1. NH4AlF4 (P4_2/mbc): r2SCAN+rVV10 N 2p PDOS per atom integrated over occupied states 4.2, mean energy of the filled nitrogen 2p states measured from the valence band edge -5.27 eV, H 1s PDOS per atom integrated over occupied states 0.5, mean energy of the filled hydrogen 1s states measured from the valence band edge -5.35 eV, Al 3p PDOS per atom integrated over occupied states 0.5, mean energy of the filled aluminum 3p states measured from the valence band edge -3.46 eV
2. Sc6CrS8 (I4/mmm): r2SCAN electronic density of states at the Fermi level N(EF) 0.33 per eV per atom
3. LiLuSe2 (R-3m): r2SCAN Lu quadrupolar coupling constant CQ (absolute value) 26.6 MHz, Lu NQR frequency ν_NQR (highest line) 5.69 MHz, Vzz(Se) -0.35 ×10²¹ V/m², ηQ(Se) 0.00
4. MnAu6Zn2 (C2/m): r2SCAN average QTAIM atomic volume of Mn 11.2 Å3, average QTAIM atomic volume of Au 19.3 Å3, average QTAIM atomic volume of Zn 12.1 Å3
5. La3Th2UN6 (C2/m): r2SCAN La 5d projected DOS at the Fermi level (states/eV per La atom) 0.59, La 4f projected DOS at the Fermi level (states/eV per La atom) 0.068, Th 6d projected DOS at the Fermi level (states/eV per Th atom) 0.30, Th 5f projected DOS at the Fermi level (states/eV per Th atom) 0.12, U 6d projected DOS at the Fermi level (states/eV per U atom) 0.060, U 5f projected DOS at the Fermi level (states/eV per U atom) 0.94
6. BaO (P6_3/m): r2SCAN+rVV10 band gap pressure coefficient -66.9 meV/GPa, calculated hydrostatic deformation potential of the gap (dE_g/dlnV) 2.19 eV, calculated dE_g^dir/d ln V 1.30 eV, incompressibility K 32.7 GPa [experimental value: BaO (Fm-3m): bulk modulus 75.4 GPa]
7. ScGaGe (Cmmm): r2SCAN Sc 3d projected DOS at the Fermi level (states/eV per Sc atom) 0.63, Ga 4s projected DOS at the Fermi level (states/eV per Ga atom) 0.044, Ga 4p projected DOS at the Fermi level (states/eV per Ga atom) 0.32, Ge 4s projected DOS at the Fermi level (states/eV per Ge atom) 0.048, Ge 4p projected DOS at the Fermi level (states/eV per Ge atom) 0.19
8. AgZn4Al (F-43m): r2SCAN ε″ (interband, 0.5 eV) 90, ε″ (interband, 0.75 eV) 94, ε″ (interband, 1 eV) 129, ε″ (interband, 1.25 eV) 52, ε″ (interband, 1.5 eV) 43, ε″ (interband, 2 eV) 36